Simulation summary

compound & symmetry & functional & atomic volume [Å3/atom] & expt. \\
\hline
monoclinic tantalum dioxyfluoride & Cc & r²SCAN & 14.8 & - \\
Nb4Hg & I4/mmm & optB86b-vdW & 18.3 & - \\
monoclinic F2O3Pt2 & C2/c & r²SCAN & 11.0 & - \\
tetragonal BaNd2O5Pt & P4/mbm & r²SCAN & 15.2 & BaNd2O5Pt (P-4b2): volume 15.00 Å³/atom (diffraction) \\